| Formula | Symmetry | Case | Functional | Remark | Result | lab value |
|---|---|---|---|---|---|---|
| BaMnF4 | Cmc2_1 | - | vdW-DF-cx | - | theoretical band gap 2.8 eV | - |
| C14 ScMn2 | - | - | DFT-PBEsol | - | a-axis length 4.821 Å; lattice parameter c 7.978 Å | a = 5.032, c = 8.253 Å (powder) |
| La4FeSb2Se10 | Pbcm | - | DFT-r2SCAN | - | theoretical Eg (direct) 0.40 eV | - |
| rutile SnO2 | P4_2/mnm | - | r2SCAN+rVV10 | - | a-axis length 4.745 Å; lattice parameter c 3.199 Å | a = 4.761, c = 3.201 Å (tetragonal, polycrystal, minority phase in sintered SnTe pellet, powder XRD Rietveld) |
| alpha-Cs3Sb2Cl9 | P321 | - | HSE06, corrected for spin-orbit coupling | - | theoretical Eg (direct) 2.96 eV | Cs3Sb2Cl9 (orthorhombic beta phase, Pnma): optical gap = 2.86 eV (UV-vis absorption) |
| RbAuCl4 | C2/c | - | r2SCAN0 | - | volume 30 Å³ per atom | volume = 29.33 Å³/atom (diffraction) |
| CsVO3 | Pbcm | at the r2SCAN geometry | LC-ωPBE | - | theoretical Eg (direct) 10.35 eV | - |
| rutile GeO2 | P4_2/mnm | - | DFT-PBE | - | volume 10 Å³ per atom | volume = 9.26 Å³/atom (diffraction) |
| CoFe2O4 | Imma | - | B3LYP | - | isotropic modulus of rigidity 73.8 GPa; Young's modulus (isotropic average) 195 GPa; effective isotropic Poisson ratio 0.322 | CoFe2O4 (Fd-3m): Poisson's ratio = 0.307 (polycrystal, 95% dense, ultrasonic longitudinal and transverse speeds) |
| B1 KBr | - | - | r2SCAN+rVV10 | of the electrons alone, at long wavelengths | refractive index 1.58; optical birefringence 0.000 | refractive index = 1.53 (infrared window) |
| Cs2CuCl4 | Pnma | - | PBE0 | - | theoretical band gap 3.5 eV | - |
| cubic perovskite TlMnCl3 | - | - | DFT-r2SCAN | - | site-resolved spin magnetic moment of Mn 4.37 Bohr magnetons | TlMnCl3 (phase not stated): ordered moment = 4.7 μB (for Mn, 77 K) |